DFT results

compound & space group & case & method & remark & result & measured \\
\hline
orthorhombic Cr$_5$Co & Cmmm & - & GGA-PBEsol & doubtful & a-axis length 3.961 Å; unit cell dimension b 11.87 Å; cell length c 2.840 Å; mass density 7.928 g/cc; mean NN distance 2.422 Å; smallest interatomic separation 2.406 Å & - \\
V9W4 & R-3m & - & r²SCAN & - & a-axis length 4.900 Å; cell length c 26.49 Å & - \\
hexagonal RbZnP & P6$_3$/mmc & - & HSE & - & a-axis length 4.113 Å; cell length c 10.89 Å; mass density 3.785 g/cc; mean NN distance 2.787 Å; smallest interatomic separation 2.375 Å & - \\
monoclinic Lu$_2$TaNbO$_8$ & P2 & Zr substituting for Lu (site 2 of 2), 1 in 4 & r²SCAN & - & a-axis length 5.055 Å; unit cell dimension b 5.318 Å; cell length c 5.214 Å; mean dopant-site bond length (CN = 8) 2.227 Å; relative change in volume per atom -1.696 % & - \\
monoclinic Y$_6$AuAg$_5$ & P2/m & - & r²SCAN & - & a-axis length 5.130 Å; unit cell dimension b 7.177 Å; cell length c 8.123 Å; mass density 7.430 g/cc; mean NN distance 3.105 Å; β (conventional cell) 108.4 deg & - \\
rhombohedral Cr$_2$Ti$_2$WC$_5$ & R$\bar{3}$m & Bi substituting for W, 1 in 4 & r²SCAN & - & a-axis length 3.077 Å; cell length c 36.41 Å; mean dopant-site bond length (CN = 6) 2.299 Å; relative change in volume per atom 3.205 % & - \\
tetragonal ZnGaAlS$_4$ & I$\bar{4}$ & Cd substituting for Zn, 1 in 5 & HSE & - & a-axis length 5.384 Å; cell length c 10.40 Å; mean dopant-site bond length (CN = 4) 2.525 Å; relative change in volume per atom 1.680 % & - \\
Cr3Si-type V$_3$Pt & - & - & GGA-PBEsol & - & a-axis length 4.764 Å; mass density 10.68 g/cc; mean NN distance 2.453 Å; average bond length from V to its 14 closest atoms 2.769 Å & a = 4.817 Å (A15) \\
Fe2TlSe2 & I4/mmm & Zn substituting for Fe, 1 in 10 & r²SCAN & doubtful: the cells may differ in a second way, such as a distortion that only some of them made, so their differences needn't come from the stated change & a-axis length 3.870 Å; cell length c 14.73 Å; mean dopant-site bond length (CN = 8) 2.718 Å; relative change in volume per atom 1.853 % & - \\
Ta4NbMo3 & Pmmm & - & r²SCAN & - & a-axis length 3.236 Å; unit cell dimension b 4.580 Å; cell length c 9.158 Å & - \\
tetragonal Sr$_8$Sb$_5$Te & I$\bar{4}$ & Bi substituting for Sb (site 1 of 2), 1 in 10 & r²SCAN & - & a-axis length 10.02 Å; cell length c 10.02 Å; mean dopant-site bond length (CN = 8) 3.493 Å; relative change in volume per atom 0.452 % & - \\
AlB2-type TiB$_2$ & P6/mmm & Sn substituting for Ti, 1 in 8 & r²SCAN & - & a-axis length 3.029 Å; cell length c 3.330 Å; mean dopant-site bond length (CN = 12) 2.477 Å; relative change in volume per atom 3.645 % & - \\
triclinic K$_2$SnSe$_3$ & P$\bar{1}$ & - & HSE & - & a-axis length 6.977 Å; unit cell dimension b 7.738 Å; cell length c 8.779 Å & - \\
cubic NaO$_2$ & Pa$\bar{3}$ & - & r²SCAN & - & a-axis length 5.382 Å; mass density 2.343 g/cc; mean NN distance 1.686 Å; smallest interatomic separation 1.346 Å & a = 5.46 Å (X-ray diffraction), density 2.21 g/cm³ (pyrite type (I), 298 K) \\
orthorhombic InGa$_3$Sb$_4$ & Pmm2 & - & r²SCAN & - & a-axis length 4.404 Å; unit cell dimension b 8.824 Å; cell length c 6.245 Å & - \\
tetragonal ScNbPd$_6$ & P4/mmm & Pt substituting for Pd (next to 4 Nb and 8 Pd), 1 in 24 & r²SCAN & - & a-axis length 3.944 Å; cell length c 7.949 Å; mean dopant-site bond length (CN = 12) 2.774 Å; relative change in volume per atom 0.097 % & - \\
rhombohedral Ba$_3$NiO$_4$ & R$\bar{3}$c & K substituting for Ba, 1 in 12 & r²SCAN & - & a-axis length 7.834 Å; cell length c 16.64 Å; mean dopant-site bond length (CN = 7) 2.906 Å; relative change in volume per atom 0.005 % & - \\
trigonal InBi$_4$Te$_7$ & P$\bar{3}$m1 & W substituting for Bi (site 1 of 2), 25% W & r2SCAN+D3(BJ) & - & a-axis length 4.208 Å; cell length c 24.89 Å; mean dopant-site bond length (CN = 6) 2.835 Å; relative change in volume per atom -6.294 % & - \\
Zr3GeN2 & P63/mmc & - & r²SCAN & - & a-axis length 3.233 Å; cell length c 19.22 Å & - \\
hexagonal Hf$_2$MnCo$_3$ & P6$_3$/mmc & Sc substituting for Hf, 1 in 12 & GGA-PBEsol & not the ground state & a-axis length 4.836 Å; cell length c 7.743 Å; mean dopant-site bond length (CN = 16) 2.848 Å; relative change in volume per atom -0.066 % & - \\
ScBiSb2Te6 & Cm & - & r2SCAN+D3(BJ) & - & a-axis length 7.382 Å; unit cell dimension b 4.262 Å; cell length c 20.88 Å & - \\
Ru3Al2B2 & Cmmm & Ga substituting for Al, 1 in 10 & r²SCAN & - & a-axis length 3.029 Å; unit cell dimension b 17.63 Å; cell length c 2.922 Å; mean dopant-site bond length (CN = 14) 2.730 Å; relative change in volume per atom 0.148 % & - \\
monoclinic As$_2$SSe$_2$ & C2/m & Cd substituting for As (6-fold site), 1 in 12 & r2SCAN+D3(BJ) & - & a-axis length 13.63 Å; unit cell dimension b 3.647 Å; cell length c 9.547 Å; mean dopant-site bond length (CN = 6) 2.725 Å; relative change in volume per atom -0.361 % & - \\
orthorhombic Rb$_2$ZnPo$_2$ & Ibam & - & r²SCAN & - & a-axis length 7.714 Å; unit cell dimension b 14.96 Å; cell length c 7.268 Å & - \\